Computed values

cubic Li3SbO4 (lithium orthoantimonate) in P-43n by DFT-r2SCAN => average volume per atom 10.9 Å^3/atom; vs observed: Li3SbO4 (P2/c): volume 9.49 Å³/atom (293 K, diffraction)